Sr4Zn [I4/mmm] by PBEsol (remark: without LO-TO splitting) => highest-frequency Γ mode without LO–TO splitting 113 cm^-1
BaHSeBr [P6_3mc] by AM05 (remark: without LO-TO splitting) => highest-frequency Γ mode without LO–TO splitting 2342 cm^-1
plutonium(III) oxysulfide (Pu2O2S) [P-3m1], +1.6% uniaxial deformation along [0001] by MACE-MPA-0 (machine-learned potential) (remark: without LO-TO splitting) => highest-frequency Γ mode without LO–TO splitting 345 cm^-1
La2O2Cl5 [Cmmm] by MACE-MPA-0 (machine-learned potential) (remark: doubtful: it relaxed to a cell whose proportions differ from the given one's by over 8%; without LO-TO splitting) => highest-frequency Γ mode without LO–TO splitting 369 cm^-1
IrAgZnGa [F-43m] by PET-OMat-S (machine-learned potential) (remark: without LO-TO splitting) => highest-frequency Γ mode without LO–TO splitting 165 cm^-1
GaB3N2P2 [Pm] by PET-MAD-S 1.6 (machine-learned potential) (remark: without LO-TO splitting) => highest-frequency Γ mode without LO–TO splitting 1290 cm^-1
cubic lanthanum titanium trioxide [Pm-3m] by PBEsol (remark: without LO-TO splitting) => highest-frequency Γ mode without LO–TO splitting 644 cm^-1 [experiment: LaTiO3 (Pnma): highest zone-centre phonon = 655 cm⁻¹ (300 K, polarized micro-Raman)]
Ba4Pd [Pm-3m] by MACE-MPA-0 (machine-learned potential) (remark: without LO-TO splitting) => highest-frequency Γ mode without LO–TO splitting 93 cm^-1
Ba3P2O2Te6 [P-3m1] by MACE-MPA-0 (machine-learned potential) (remark: without LO-TO splitting) => highest-frequency Γ mode without LO–TO splitting 992 cm^-1
chlorotrifluorosilane (SiClF3) [Cmc2_1], 4 GPa by r2SCAN+D3(BJ) (remark: without LO-TO splitting) => highest-frequency Γ mode without LO–TO splitting 996 cm^-1
Ga2InAs2Sb [P3m1] by GAM (remark: without LO-TO splitting) => highest-frequency Γ mode without LO–TO splitting 234 cm^-1
Ta5Mn2 [C2/m] by PBEsol (remark: without LO-TO splitting) => highest-frequency Γ mode without LO–TO splitting 251 cm^-1
VMoPt4 [Pmmm] by MACE-MPA-0 (machine-learned potential) (remark: without LO-TO splitting) => highest-frequency Γ mode without LO–TO splitting 217 cm^-1
zinc ferrite (ZnFe2O4) [I4_1/amd] by MACE-MPA-0 (machine-learned potential) (remark: doubtful; without LO-TO splitting) => highest-frequency Γ mode without LO–TO splitting 577 cm^-1 [experiment: ZnFe2O4 (spinel, Fd-3m): highest zone-centre phonon = 647 cm⁻¹ (300 K, Raman spectroscopy)]
ZnMnF6 [P312] by PBEsol (remark: without LO-TO splitting) => highest-frequency Γ mode without LO–TO splitting 606 cm^-1
Sr2PdPt5Al4 [Cmmm] by PET-OMat-S (machine-learned potential) (remark: without LO-TO splitting) => highest-frequency Γ mode without LO–TO splitting 385 cm^-1
BaBi2O6 [P-31m] by MACE-MPA-0 (machine-learned potential) (remark: without LO-TO splitting) => highest-frequency Γ mode without LO–TO splitting 580 cm^-1
K5AgO2Se [P4/mmm] by PBEsol (remark: without LO-TO splitting) => highest-frequency Γ mode without LO–TO splitting 545 cm^-1
Rb2LiCdF6 [Fm-3m] by PET-MAD-S 1.6 (machine-learned potential) (remark: without LO-TO splitting) => highest-frequency Γ mode without LO–TO splitting 418 cm^-1
Mg3Cd2ZnTe6 [P3m1] by r²SCAN (remark: without LO-TO splitting) => highest-frequency Γ mode without LO–TO splitting 281 cm^-1
SrAg3 [P6_3/mmc] by PBEsol (remark: without LO-TO splitting) => highest-frequency Γ mode without LO–TO splitting 159 cm^-1
Fe4Ni5 [I4/mmm] by MACE-MPA-0 (machine-learned potential) (remark: without LO-TO splitting) => highest-frequency Γ mode without LO–TO splitting 253 cm^-1
YCr4Cu3O12 [Im-3] by SevenNet-l3i5 (machine-learned potential) (remark: without LO-TO splitting) => highest-frequency Γ mode without LO–TO splitting 527 cm^-1
Ba2ZnTeO6 [R-3m] by PET-MAD-S 1.6 (machine-learned potential) (remark: without LO-TO splitting) => highest-frequency Γ mode without LO–TO splitting 738 cm^-1